Calculated properties

When Ta$_{2}$SSe$_{3}$ (space group R3m) (+1.5% (0001) biaxial strain) is calculated with LDA, the theoretical bandgap is 0.00 eV.
In experiments on unstrained NbP (non-centrosymmetric tetragonal, I41md), the band gap is 0 eV (metallic, no gap). We ran mBJ on niobium phosphide (NbP) (space group I4$_{1}$md) (biaxially strained by +1.5% in the (100) plane, cell otherwise fixed) and found that its theoretical bandgap is 0.00 eV.
Experimentally, HfO2 (P21/c) has a band gap of 6.0 eV (monoclinic, approximate). We ran PBE on monoclinic hafnium dioxide (space group P2$_{1}$/c) and found that its theoretical bandgap is 3.95 eV.
We ran HSE06@PBE on B6AsSb5 (space group P3m1) and found that its theoretical bandgap is 1.22 eV.
Experimentally, unstrained BiCu3S3 (P212121) has an optical gap of 1.4 eV (direct forbidden Tauc fit, optical absorption). When BiCu3S3 (space group R-3) (-1.6% biaxial strain in the (0001) plane) is calculated with PBE, the theoretical bandgap is 0.68 eV.
We ran PBE on Na2SO4 (space group Cmcm) and found that its theoretical bandgap is 4.94 eV.
When ScInAl$_{2}$N$_{4}$ (space group P2/m) (shear strain of +3.6% between the [001] and [010] directions) is calculated with PBEsol, the theoretical bandgap is 1.75 eV.
We ran GW (G0W0 from PBEsol) on BaPbZr$_{2}$O$_{6}$ (space group Pmm2) and found that its theoretical bandgap is 4.32 eV.
We ran r2SCAN+rVV10 on WSn$_{3}$STe$_{7}$ (space group Pm) (constrained to the WMo$_{3}$STe$_{7}$ lattice) and found that its theoretical bandgap is 0.00 eV.
When BaTiO3 (Pm-3m) at ambient pressure is measured, the band gap is 3.41 eV (thermal gap from high-temperature equilibrium conductivity (above 600 C), conductivity minimum vs PO2). When cubic barium titanium oxide (4 GPa, relaxed from I4/mcm) is calculated with r2SCAN, the theoretical bandgap is 2.23 eV.
When CdZnW$_{2}$O$_{8}$ (space group P2) (+3% uniaxial deformation along [010], cell otherwise fixed) is calculated with HSE06@PBE, the theoretical bandgap is 4.66 eV.
When Na$_{4}$BaS$_{2}$I$_{2}$ (space group P4/mmm) is calculated with GW (G0W0 from PBE), the theoretical bandgap is 3.63 eV.